First-principles data

chalcopyrite MgSiN2 (space group I-42d, no. 122) by HSE06 → computed smallest valence-to-conduction band separation at the same k-point 4.97 eV, mass density 3.17 g/cm3, energy relative to the most stable decomposition products 33 meV per atom [expt.: MgSiN2 (Pna21): smallest direct gap = 6.35 eV (film, optical transmittance), density = 3.12 g/cm³ (X-ray density, X-ray powder diffraction)]
KCu4As2 (space group R-3m, no. 166) by PBE → net spin moment 0.00 μB per atom
PbCoO(PO4) (space group C2/c, no. 15) by r2SCAN+U → highest magnetic moment on any atom 2.82 μB, magnetisation μ_0M 0.00 T, magnetic energy difference ΔE = E_other − E_FM (lowest-energy other order) -197 meV per magnetic atom
ZnAl3ZrN5 (space group P3m1, no. 156) by r2SCAN → formation energy from the elements -1.27 eV per atom
KCaScS3 (space group P21/m, no. 11) by r2SCAN+rVV10 → volume 23.0 Å3/atom
Ba2HfP2S (space group P-3m1, no. 164) by r2SCAN+rVV10 → formation energy from the elements -1.64 eV per atom
CsAgCdH4 (space group F-43m, no. 216) by r2SCAN → formation energy from the elements -0.04 eV per atom
LiBiO2 (space group P-42m, no. 111) by r2SCAN → formation energy from the elements -1.57 eV per atom
Ag4In3Sn2 (space group P63/mmc) by r2SCAN → net spin moment 0.00 μB per atom
LiCrTe2 (space group I41/amd, no. 141) by r2SCAN → highest magnetic moment on any atom 3.36 μB, magnetisation μ_0M 0.38 T, magnitude of the spin polarization at the Fermi level 55 %, magnetic energy difference ΔE = E_other − E_FM (lowest-energy other order) 23 meV per magnetic atom [expt.: LiCrTe2 (P-3m1): ordered moment = 3.09 μB (for Cr, 1.8 K, neutron powder diffraction)]
Cs3K2NaSb2 (space group P3m1, no. 156) by PBE → computed smallest valence-to-conduction band separation at the same k-point 0.32 eV
BiBO3 (space group R3m, no. 160) by optB86b-vdW → formation energy from the elements -1.94 eV per atom
LuTeF (space group Pnma, no. 62) by HSE06 → computed smallest valence-to-conduction band separation at the same k-point 2.84 eV
MgV2Te2Se (space group Ama2, no. 40) by r2SCAN+rVV10 → volume 22.1 Å3/atom
BaLaCoO4 (space group I4mm, no. 107) by r2SCAN → net spin moment 0.00 μB per atom
ordered inverse spinel Li2FeCl4 by r2SCAN+U → volume 20.0 Å3/atom
Li4SiO4 (space group I-42m, no. 121) by HSE06 → computed smallest valence-to-conduction band separation at the same k-point 7.78 eV
WMoI2Br4 (space group Pmma, no. 51) by r2SCAN+U → net spin moment 0.00 μB per atom
YH3 (space group Pm-3m, no. 221) by r2SCAN → net spin moment 0.00 μB per atom
Na3InCl6 (space group P-31c, no. 163) by r2SCAN+rVV10 → volume 24.9 Å3/atom
Hf5Ir3 (space group P63/mcm, no. 193) by r2SCAN → formation energy from the elements -0.85 eV per atom
CdZnAsBr7 (space group P63mc) by r2SCAN+D4 → net spin moment 0.00 μB per atom
DyPd2Si (space group Pnma, no. 62) by PBE → mass density 9.44 g/cm3, energy relative to the most stable decomposition products -42 meV per atom, density of states at the Fermi energy 0.37 per eV per atom
Rb2LaLuO4 (space group P2/m, no. 10) by r2SCAN → net spin moment 0.00 μB per atom